DFT results

When Cu<sub>2</sub>CaSiTe<sub>4</sub> [I-42m] is calculated with PBEsol, the direction-averaged hole mass m<sub>h</sub> (harmonic mean) is 0.457 m_e.
We ran HSE06 on Sb2PAs [P-4m2] and found that its theoretical band gap E<sub>g</sub> is 0.00 eV.
We ran PBE on FeZn<sub>13</sub> [C2/m] ((001)-plane biaxial strain: -1%) and found that its average DOS within approximately ±0.4 eV of the Fermi level is 0.310 states/eV per atom, its spin polarisation in the vicinity of the Fermi level is -14.56 %, its maximum atom-resolved spin moment is 0.813 μ_B and its average in-plane stress (tensile positive) is -1.544 GPa.
When rutile MoO<sub>2</sub> [P4<sub>2</sub>/mnm] (at 5 GPa) is calculated with PBE, the net magnetic moment μ is 0.66 μB per atom.
When CrMoC<sub>2</sub> [R-3m] is calculated with PBEsol, the net magnetic moment μ is 0.39 μB per atom.
When K<sub>2</sub>Si<sub>2</sub>O<sub>5</sub> [I4<sub>1</sub>/a] ((110)-plane biaxial strain: +1%) is calculated with PBEsol, the volume is 16.5 Å³/atom. Experimentally, unstrained K2Si2O5 (Cc) has a volume of 15.15 Å³/atom (150 K, diffraction).
When ordered ZnS<sub>0.75</sub>Te<sub>0.25</sub> [Cm] ((001)-plane biaxial strain: -1%) is calculated with HSE06@PBE, the theoretical band gap E<sub>g</sub> is 1.74 eV.
When L10 MnGa [P4/mmm] ((001)-plane biaxial strain: +1%) is calculated with MACE-MPA-0 (machine-learned potential), the volume is 13.9 Å³/atom.
We ran SevenNet-l3i5 (machine-learned potential) on MnPdPt<sub>3</sub>Ni<sub>3</sub> [P4mm] and found that its elastic tensor component C<sub>44</sub> is 2.23 GPa and its isotropic Poisson ratio (VRH) is 0.414.
When ordered Ge<sub>0.5</sub>Si<sub>0.5</sub>O<sub>2</sub> [C2] ((001)-plane biaxial strain: -2%) is calculated with rigid-ion Morse (force field), the volume is 16.7 Å³/atom.
We ran PBEsol on Rb<sub>4</sub>CrS<sub>4</sub> [P-43m] and found that its direction-averaged hole mass m<sub>h</sub> (harmonic mean) is 2.564 m_e and its maximum atom-resolved spin moment is 1.690 μ_B.
When W<sub>2</sub>Nb<sub>2</sub>Se<sub>7</sub>Te [Pm] (+3% biaxial strain in (001), no Poisson relaxation) is calculated with PBE+D3(BJ), the average DOS within approximately ±0.4 eV of the Fermi level is 0.463 states/eV per atom, the strain energy per atom is 21.89 meV atom⁻¹ and the average in-plane stress (tensile positive) is 5.320 GPa.
We ran LDA on ordered SnS<sub>0.25</sub>Se<sub>0.75</sub> [Pm] (at 2 GPa) and found that its electron band mass is 0.18 m_e.
When Ba4CaZr5O15 [Cmmm] (+1% uniaxial strain along [001]) is calculated with PBE, the volume is 15.0 Å³/atom.
We ran GW (G0W0 from PBE) on marcasite-type RuAs<sub>2</sub> [Pnnm] and found that its theoretical band gap E<sub>g</sub> is 0.81 eV. Measurements on it find a band gap of 0.69 eV (powder, temperature-dependent resistivity).
When Mg3CO [Cmme] (at 8 GPa) is calculated with LDA, the volume is 12.5 Å³/atom.
When SiC [R-3m] is calculated with r2SCAN, the theoretical E<sub>g</sub> (direct) is 2.105 eV. Experimentally, SiC (cubic, F-43m) has a smallest direct gap of 6.0 eV (300 K).
We ran r2SCAN on La<sub>3</sub>Si<sub>2</sub>N<sub>3</sub>O<sub>4</sub> [I-4m2] (fixed La<sub>3</sub>Ti<sub>2</sub>N<sub>3</sub>O<sub>4</sub> cell) and found that its electron band mass is 0.37 m_e.
When In2Ga2SeTe3 [Pmm2] (+3% shear strain between [001] and [100]) is calculated with PBEsol, the average DOS within approximately ±0.2 eV of the Fermi level is 0.406 states/eV per atom, the strain energy per atom is 2.357 meV atom⁻¹ and the shear stress is 1.037 GPa.
When AuAgSn<sub>2</sub> [Pmma] is calculated with PET-OMat-S (machine-learned potential), the Hill shear modulus is 12.20 GPa and the polycrystalline Young's modulus (Hill) is 34.48 GPa.
When Ba<sub>2</sub>ZrTiO<sub>6</sub> [P4/mmm] (at 6 GPa) is calculated with r2SCAN (remark: doubtful), the electron band mass is 0.71 m_e.
We ran HSE06@PBE on MgZnSnGeO6 [R3, rhombohedral] (at a pressure of 2 GPa) and found that its theoretical band gap E<sub>g</sub> is 4.24 eV.
We ran CHGNet 0.3.0 (machine-learned potential) on CoCuAl3 [I4mm] (-2% biaxial strain in the (001) plane) and found that its volume is 13.1 Å³/atom.
We ran HSE06 on tetragonal zircon BiVO4 [I41/amd] (at 12 GPa) and found that its theoretical E<sub>g</sub> (direct) is 3.130 eV.
We ran PBE+U on Cs<sub>3</sub>Rb<sub>5</sub>MnO<sub>6</sub> [Cc] and found that its net magnetic moment μ is 0.20 μB per atom.
We ran PBE on NaLaPI [P4/mmm] and found that its volume is 30.4 Å³/atom.
When BaSeO<sub>4</sub> [F-43m] (at 7.5 GPa) is calculated with HSE06@PBE, the theoretical E<sub>g</sub> (direct) is 5.425 eV.
We ran PBE on MoRu [P4/mmm] and found that its average DOS within approximately ±0.2 eV of the Fermi level is 1.081 states/eV per atom and its average electron speed at the Fermi level is 5.934 10⁵ m/s.
When ZrPtSi<sub>2</sub> [Pmn2<sub>1</sub>] ((010)-plane biaxial strain: +2.4%) is calculated with PBE, the maximum distance from Zr to its first-shell neighbors is 3.620 Å and the ε<sub>zz</sub> (z normal to the (010) plane) is -2.380 %.
When Au [Fm-3m] is calculated with RPBE, the elastic tensor component C<sub>44</sub> is 22.68 GPa, the isotropic Poisson ratio (VRH) is 0.436, the polycrystalline longitudinal elastic wave velocity v<sub>l</sub> is 2.842 km s⁻¹, the transverse elastic wave velocity in the polycrystal is 0.957 km s⁻¹ and the Debye characteristic temperature from elastic data is 122.6 K. Measurements on Au (Fm-3m) find a C44 of 42 GPa (fcc, 298 K), a Poisson's ratio of 0.42, a longitudinal speed of sound of 3240 m/s, or 3.24 km/s (293 K, hard-drawn), a transverse speed of sound of 1220 m/s, or 1.22 km/s and a Debye temperature of 164 K (calorimetric, low temperature).
When tetradymite-type Sb<sub>2</sub>SeTe<sub>2</sub> is calculated with PBE+D3(BJ) (remark: without LO-TO splitting), the top zone-centre optical mode is 180 cm⁻¹. Experiment gives it a highest zone-centre phonon of 168 cm⁻¹ (rhombohedral tetradymite-type, 300 K, polarised micro-Raman).
We ran PET-OMAD-S (machine-learned potential) on ordered Nb<sub>0.8</sub>Ta<sub>0.2</sub>N [P-6m2] (ε_[0001] = +1%, uniaxial) and found that its volume is 10.7 Å³/atom.